With DFT (PBE), we obtain for Ge substituting for Si in Si2N2O (Cmc21) (1 in 12) a unit-cell parameter a of 9.004 Å, a cell parameter along the b axis of 5.569 Å, a cell parameter along the c axis of 4.919 Å, a mean dopant–neighbour distance over the 4 closest atoms of 1.818 Å and a change in cell volume per atom of 1.302 %.
In experiments on CoGeTi (P-62m), a = 6.222, c = 3.728 Å (Fe2P type). Calculations on CoGeTi (No. 189) with DFT (PBE) yield a unit-cell parameter a of 6.178 Å, a cell parameter along the c axis of 3.756 Å, a theoretical density of 7.200 g/cm³, a ⟨dNN⟩ of 2.470 Å and an average distance d_avg from Ge to the 9 nearest atoms of 2.528 Å.
Measurements on AuSn4 (Ccce) find a = 6.547, b = 11.757, c = 6.496 Å (X-ray diffraction, on the paper's own axes). Measurements on AuSn4 (η, PtSn4 type, Aea2) find a density of 9.2 g/cm³. With DFT (PBE), we obtain for eta-AuSn4 (Ccce) a unit-cell parameter a of 6.598 Å, a cell parameter along the b axis of 11.96 Å, a cell parameter along the c axis of 6.645 Å, a theoretical density of 8.512 g/cm³, a ⟨dNN⟩ of 2.911 Å and a shortest interatomic distance d_min of 2.911 Å.
With DFT (PBE), we obtain for Ti2CN (P4/mmm) a unit-cell parameter a of 3.031 Å, a cell parameter along the c axis of 4.288 Å, a theoretical density of 5.132 g/cm³, a ⟨dNN⟩ of 2.143 Å and a shortest interatomic distance d_min of 2.143 Å.
With DFT (PBEsol), we obtain for Zn incorporated on the Al sublattice (Zn(Al)) in AlNSc3 (No. 221) (substitution level 1/7) a unit-cell parameter a of 4.373 Å, a mean dopant–neighbour distance over the 12 closest atoms of 3.081 Å and a change in cell volume per atom of -0.171 %.
With DFT (r2SCAN), we obtain for HfO5W (No. 6) a unit-cell parameter a of 3.882 Å, a cell parameter along the b axis of 3.780 Å, a cell parameter along the c axis of 6.530 Å and an interaxial angle β in the conventional cell of 97.95 degrees.
With DFT (PBEsol), we obtain for In incorporated on the Sn sublattice (In(Sn)) (site 2 of 2) in CSn (No. 186) (substitution level 1/16) a unit-cell parameter a of 3.554 Å, a cell parameter along the c axis of 11.65 Å, a mean dopant–neighbour distance over the 4 closest atoms of 2.212 Å and a change in cell volume per atom of 0.172 %.
Calculations on AgAl (No. 166) with DFT (PBEsol) yield a unit-cell parameter a of 2.918 Å and a cell parameter along the c axis of 13.17 Å.
Calculations on Ag incorporated on the Pt sublattice (Ag(Pt)) in Ir3Pt (No. 65) (substitution level 1/8) with DFT (PBE) yield a unit-cell parameter a of 5.504 Å, a cell parameter along the b axis of 7.790 Å, a cell parameter along the c axis of 2.764 Å, a mean dopant–neighbour distance over the 12 closest atoms of 2.777 Å and a change in cell volume per atom of 0.261 %.
When O3SrTi (Pm-3m) is measured, a = 3.905 Å (perovskite, 298 K). Calculations on cubic O3SrTi with DFT (PBEsol) yield a unit-cell parameter a of 3.893 Å.
With rev-vdW-DF2, we obtain for MoS2Se2V (No. 156) a unit-cell parameter a of 3.237 Å and a cell parameter along the c axis of 12.42 Å.
When MoFe2B4 (Immm) is measured, a = 2.987, b = 3.097, c = 12.75 Å (single crystal, 293 K, single-crystal X-ray diffraction, on the paper's own axes). With DFT (PBEsol), we obtain for MoFe2B4 (Immm) a unit-cell parameter a of 2.962 Å, a cell parameter along the b axis of 3.062 Å, a cell parameter along the c axis of 12.51 Å, a theoretical density of 7.344 g/cm³, a ⟨dNN⟩ of 1.931 Å and a shortest interatomic distance d_min of 1.780 Å.